First-principles data

With DFT-PBEsol, we obtain for monoclinic europia a lattice constant a of 13.98 Å, a lattice constant b of 3.584 Å and a lattice constant c of 8.726 Å. In the lab, Eu2O3 (C2/m) shows a = 14.06, b = 3.601, c = 8.8 Å (powder X-ray diffraction, on the paper's own axes).